Simulation summary

* Sr-Mg-Au compound SrMgAu$_2$ in #123: MS-B86bl (remark: doubtful) average electron speed at the Fermi level 7.074 10⁵ m/s
* scandium indium aluminum nitride (ScIn$_2$AlN$_4$) in #65, at a pressure of 6 GPa: WC theoretical energy band gap 1.18 eV
* aluminum telluride (AlTe) in #225: MS2 volume per atom 24.0 Å³ per atom
* NbMoSeTe3 in P3m1: optB88-vdW theoretical energy band gap 0.00 eV
* V-Pt compound VPt$_3$ in #221, uniaxial strain ∥ [001]: +1.5%: HISS volume per atom 14.9 Å³ per atom [lab value: unstrained VPt3 (Pm-3m): volume 14.49 Å³/atom (diffraction)]
* Al$_3$PSb$_2$ in #156, uniaxial strain ∥ [0001]: +0.8%: r²SCAN lowest q = 0 optical phonon frequency ν$_{opt}$ (minus sign if imaginary) 38.99 cm⁻¹, directionally averaged lattice thermal conductivity κ$_L$ at 300 K 24.79 W/mK, κ$_L$ (⊥ c, 300 K) 28.52 W/mK, Tr(κ$_L$)/3 at 300 K with zero isotopic mass variance 25.28 W/mK
* Ag-Mg-Zn compound AgMg$_4$Zn in #65: PBEsol volume per atom 19.2 Å³ per atom
* wolframite-type NiWO$_4$, +1% isotropic strain within the (001) plane: PBEsol (remark: not the ground state) max. atomic spin moment m$_s$ 1.536 μB, strain energy per atom 1.832 meV/atom, mean biaxial stress (tension positive) 2.801 GPa [lab value: unstrained NiWO4 (P2/c): ordered moment 2.25 μB (single crystal, for Ni, single-crystal neutron diffraction)]